Simulation summary

[DFT (r2SCAN)] CuAu-I ordered InGaAs2 (P-4m2), +1% uniaxial strain along [001]: volume = 25.6 A^3/atom
[AM05] AgTlInAlF6 (F-43m): volume = 15.4 A^3/atom
[DFT-LDA] BeHg3TeS3 (R3m): volume = 23.4 A^3/atom
[DFT (PBEsol)] CdSn2Se2Te (P3m1), +3% (0001) biaxial strain: volume = 27.1 A^3/atom
[DFT (r2SCAN)] TiZrGe (P4/nmm): volume = 18.5 A^3/atom
[DFT (r2SCAN)] Ta5Rh (P4/mmm), -2% (001) biaxial strain: volume = 17.0 A^3/atom
[EAM (force field)] Cu3Al (Pmm2) (remark: doubtful: it relaxed to a cell whose proportions differ from the given one's by over 8%): volume = 13.1 A^3/atom
[DFT (r2SCAN)] VAu4 (C2/m): volume = 17.0 A^3/atom
[rigid-ion Morse (force field)] NiCoO2 (R-3m), +2.4% (0001) biaxial strain: volume = 13.8 A^3/atom
[DFT (r2SCAN)] BaTeO3 (P21/m): volume = 18.8 A^3/atom; vs expt.: volume = 18.76 Å³/atom (diffraction)
[r2SCAN+D3(BJ)] Bi2OS2 (P4/nmm): volume = 21.7 A^3/atom
[DFT (r2SCAN)] CrNbHfN3 (Imm2): volume = 10.6 A^3/atom
[DFT (r2SCAN)] Cd4Se3S (P-43m): volume = 28.0 A^3/atom
[DFT (PBEsol)] ordered TiP0.25Sb0.75 (Cmmm): volume = 19.4 A^3/atom
[DFT (r2SCAN)] ordered CaS0.5Te0.5 (R3m): volume = 37.2 A^3/atom
[hybrid DFT (HSE06)] Ba2LaRuO6 (R-3), -1% strain applied along the [0001] axis (remark: not the ground state): volume = 15.5 A^3/atom; vs expt.: unstrained Ba2LaRuO6 (P-1): volume = 15.59 Å³/atom (diffraction)